Task: estimate the HSE06 result for H4SnNCl3 (space group R3).
Answer: formation energy per atom -0.78 eV atom⁻¹

Task: estimate the PET-MAD-S 1.6 (machine-learned potential) result for Li₅KH₄At₂ (space group C222).
Answer: minimum optical phonon frequency ω_min at the Γ point (imaginary modes negative) -218.3 cm⁻¹

Q: What does r²SCAN give for AgMgCsS₂ (space group Cmme) (-1.5% equibiaxial strain in (010)) (remark: without LO-TO splitting)?
A: The highest phonon wavenumber at q = 0 (without LO–TO splitting) is 397 cm⁻¹.

Q: What does HSE06 give for HfK₂H₆ (space group P6̄2m) ((0001) plane strained biaxially by +1.5%, remaining dimensions unchanged)?
A: The computed direct gap E_g,dir is 5.226 eV.

Q: What does HSE06 give for ZnPtLa (space group P6₃/mmc) (remark: doubtful)?
A: The D(E) averaged from about 0.2 eV below to about 0.2 eV above E_F is 0.636 states/eV per atom.

Q: What does SCAN give for GaFe₃ (space group Immm) (+2% strain along [010], no Poisson relaxation)?
A: The D(E) averaged from about 0.2 eV below to about 0.2 eV above E_F is 0.500 states/eV per atom, the average band velocity magnitude at E_F is 4.551 10⁵ m/s, the spin polarization around the Fermi energy is -35.15 % and the largest atomic spin magnetic moment is 2.651 Bohr magnetons.
When unstrained GaFe3 (Fm-3m) is measured, the ordered moment is 2.5 μB (for Fe).

Task: estimate the r²SCAN result for NiRh₂ZnC (space group P4/mmm).
Answer: density ρ 9.480 g/cm³, mean nearest-neighbour distance 2.093 Å, cell length a 4.015 Å, cell parameter along the c axis 3.716 Å and mean distance d_avg of the 12 nearest atoms from the Zn site 2.770 Å

Q: What does LDA give for GaAgTe₂ (space group R3̄m)?
A: The volume is 23.0 Å³ per atom.
As measured, GaAgTe2 (I-42d) has a volume of 29.51 Å³/atom (diffraction).

Task: estimate the PET-MAD-S 1.6 (machine-learned potential) result for Al₃GaN₄ (space group P4̄3m).
Answer: direction-averaged lattice contribution to the thermal conductivity at 300 K 116.2 W/(m K) and isotropic average of the lattice thermal conductivity tensor at 300 K in the absence of isotopic disorder 122.2 W/(m K)

Q: What does PBEsol give for Zn₂HgBeMg₂TeS₅ (space group P1)?
A: The bulk modulus B_0 is 64 GPa.

Q: What does CHGNet 0.3.0 (machine-learned potential) give for Pt4AlGa3Ge4 (space group P-43m) (+2% uniaxial strain along [001], other dimensions held)?
A: The energy relative to the unstrained structure is 2.270 meV per atom and the tension-positive uniaxial stress is 2.160 GPa.

Q: What does LDA give for La2CoSn (space group R3m) (+1.6% biaxial strain in the (11-20) plane)?
A: The computed E_g is 0.00 eV.

Task: estimate the r²SCAN result for AlZn₃Sc₂ (space group Cm).
Answer: ρ(300 K) 33.2 μΩ·cm

Q: What does r2SCAN+rVV10 give for AgRh₂Y₃ (space group P4/mmm)?
A: The volume is 21.0 Å³ per atom.

Q: What does r²SCAN give for AgCu₃YMg (space group R3m)?
A: The formation energy per atom is -0.20 eV atom⁻¹.

Q: What does r²SCAN give for V₂CaO₆ (space group C2/m) (remark: without LO-TO splitting)?
A: The highest phonon wavenumber at q = 0 (without LO–TO splitting) is 1002 cm⁻¹.
In the lab, it shows a highest zone-centre phonon of 958 cm⁻¹ (powder, Raman spectroscopy).

Q: What does rVV10 give for SnCl₃ (space group C2/m)?
A: The minimum optical phonon frequency ω_min at the Γ point (imaginary modes negative) is 30.27 cm⁻¹.

Q: What does r2SCAN+D3(BJ) give for Tl₂TeSeO₆F₂ (space group Pm)?
A: The hole effective mass m_h* harmonically averaged over directions is 1.333 mₑ and the frequency of the highest optical mode at Γ in the computed cell is 819.1 cm⁻¹.

Q: What does r²SCAN give for PbGe₃Si₂N₈ (space group R3m)?
A: The computed direct gap E_g,dir is 2.052 eV.

Task: estimate the r²SCAN result for L12 Co₃Ti (space group Pm3̄m) (-3.6% equibiaxial strain in (111)) (remark: doubtful).
Answer: computed E_g 0.00 eV

Task: estimate the PBEsol result for SrCO₃ (space group R32).
Answer: volume 14.3 Å³ per atom
Experiment gives SrCO3 (Pnma) a volume of 12.95 Å³/atom (diffraction).

Q: What does HSEsol give for PdAg₂S₂ (space group Cmc2₁)?
A: The computed direct gap E_g,dir is 1.264 eV and the hole effective mass m_h* harmonically averaged over directions is 0.669 mₑ.

Q: What does HSE06 give for VSnAsO₆ (space group P312) (remark: not the ground state)?
A: The Voigt–Reuss–Hill shear modulus is 113.3 GPa, the Hill-averaged Young's modulus is 291.1 GPa, the elastic tensor component C11 is 394.0 GPa, the elastic tensor component C12 is 180.5 GPa, the elastic tensor component C13 is 147.0 GPa and the elastic tensor component C33 is 308.4 GPa.

Q: What does r2SCAN0 give for GaTlLi₂Te₄ (space group I4̄) (+2% strain along [001], no Poisson relaxation)?
A: The computed E_g is 2.42 eV.